{"compound": "ZrHf2PdSi4", "space_group": "Pm", "method": "LDA", "calculated band-gap energy [eV]": 0.00}
{"compound": "InSe", "system": "2D slab, bilayer, 180° twist, Se above a hollow site", "method": "r2SCAN+rVV10", "calculated band-gap energy [eV]": 1.47}
{"compound": "Sb2SSeI2", "space_group": "Pmn21", "method": "GW (G0W0@PBE)", "calculated band-gap energy [eV]": 2.04}
{"compound": "tetragonal Al2GaInN4", "space_group": "I-4", "system": "(1+1) SL", "method": "PBE0@PBE", "calculated band-gap energy [eV]": 3.77}
{"compound": "tetragonal NbRbO3", "space_group": "P4mm", "method": "HSE06@PBE", "calculated band-gap energy [eV]": 3.56}
{"compound": "hexagonal diamond Si", "space_group": "P6_3/mmc", "method": "PBE0", "calculated band-gap energy [eV]": 1.75, "experiment": "band gap = 1.2 eV (4-layer polytype, optical transmission)"}
{"compound": "GeScSbSe4", "system": "2D slab, two monolayers stacked with a 180° twist, selenium above selenium", "method": "LDA (VWN)", "remark": "doubtful: the gap is so narrow that the bands may be crossed or inverted", "calculated band-gap energy [eV]": 0.07}
{"compound": "HfGeSi4C6", "space_group": "P3m1", "system": "2 + 2 superlattice", "method": "PBEsol", "calculated band-gap energy [eV]": 0.46}
{"compound": "GeSe2", "system": "2D slab, bilayer, one layer rotated by 180°, Se over deeper-lying Se", "method": "PBE", "calculated band-gap energy [eV]": 0.00}
{"compound": "monoclinic ZnMgPI", "space_group": "Pc", "system": "(2+2) SL", "method": "PBE0@PBE", "calculated band-gap energy [eV]": 2.48}
{"compound": "wurtzite GaSb", "method": "r2SCAN+rVV10", "calculated band-gap energy [eV]": 0.38, "experiment": "GaSb (P63mc): band gap = 0.84 eV (nanostructure, monochromated valence EELS onset)"}
{"compound": "orthorhombic SiGe", "space_group": "Pmma", "system": "(2+2) SL", "method": "HSE06", "calculated band-gap energy [eV]": 0.96, "experiment": "Si0.5Ge0.5 (alloy, amorphous): optical gap = 1.43 eV (film, hydrogenated a-Si,Ge:H, about 50 at.% Ge, magnetron sputtered, Tauc plot)"}
{"compound": "GaSe", "system": "2D slab", "method": "revPBE+D3(BJ)", "calculated band-gap energy [eV]": 2.18}
{"compound": "Rh", "method": "PBEsol", "calculated band-gap energy [eV]": 0.00, "experiment": "band gap = 0 eV (a metal, no gap)"}
{"compound": "zinc-blende GaAs", "space_group": "F-43m", "method": "B3LYP", "calculated band-gap energy [eV]": 1.51, "experiment": "band gap = 1.43 eV (bulk)"}
{"compound": "trigonal ZnMgSi2N4", "space_group": "P3m1", "system": "(1+1) SL", "method": "PBEsol", "calculated band-gap energy [eV]": 0.75}